DFT results

C3H5ClN2O in P21/c was studied in r2SCAN+D3(BJ), where its volume equals 10.2 Å³ per atom. In experiments on C3H5ClN2O (P21/c), the volume is 10.48 Å³/atom (173 K, diffraction).

Within optPBE-vdW, AgPd4Mo in Pmmm (biaxially strained by +2.4% in the (010) plane) is found to have a volume of 16.1 Å³ per atom.

Within WC, SnPb3Se3Te in Amm2 (biaxially strained by -3% in the (001) plane) is found to have a volume of 28.6 Å³ per atom.

Within PBEsol, Pb2Si7C in R3m is found to have a volume of 21.3 Å³ per atom.

Within LDA, Pt2VLi in P4/mmm is found to have a volume of 13.0 Å³ per atom.

Within HSE06+D3, BSe (boron monoselenide) in R-3m (P = 4 GPa) is found to have a volume of 14.8 Å³ per atom.

CdZn2Hg3Se3Te3 in Cm was studied in optB88-vdW, where its volume equals 30.2 Å³ per atom.

Within r²SCAN, Al5PtCu4 in P4/mmm is found to have a volume of 13.3 Å³ per atom.